Computed values

| Crystal | Space group | Functional | Formation energy from the elements [eV per atom] | observed |
|---|---|---|---|---|
| rhombohedral magnesium nickel oxide (MgNiO₂) | R3̄m, rhombohedral | r2SCAN+U | -2.14 | - |
| monoclinic strontium lanthanum tantalum oxide (SrLaTaO₅) | C2, monoclinic | r2SCAN+rVV10 | -3.50 | - |
| Cs2KRhF6 | Fm-3m | r2SCAN meta-GGA | -2.66 | - |
| triclinic B₄O₁₂Si₃ | P1, triclinic | DFT (PBE) | -2.54 | - |
| LiLaTe2 | P3m1 | r2SCAN meta-GGA | -1.59 | - |
| trigonal barium strontium platinum arsenide (BaSrPt₂As₂) | P3̄m1, trigonal | r2SCAN meta-GGA | -1.14 | - |
| chloranil (C₆Cl₄O₂) | - | r2SCAN+D4 | -0.24 | formation enthalpy -298 kJ/mol (quoted from the NIST WebBook) |
| MnCrSbO6 | P312 | DFT (PBE) | -1.55 | - |
| tetragonal potassium lanthanum hydride (KLaH₃) | P4/nmm, tetragonal | DFT (PBE) | -0.29 | - |
| orthorhombic lanthanum copper rhenium oxide (La₄Cu₃ReO₁₂) | Pmmn, orthorhombic | r2SCAN meta-GGA | -2.48 | - |
| tetragonal TcMn₆Ir₆ intermetallic | I4/mmm, tetragonal | r2SCAN meta-GGA | -0.41 | - |
| orthorhombic B₃FO₄ | Cmc2₁, orthorhombic | r2SCAN meta-GGA | -2.56 | - |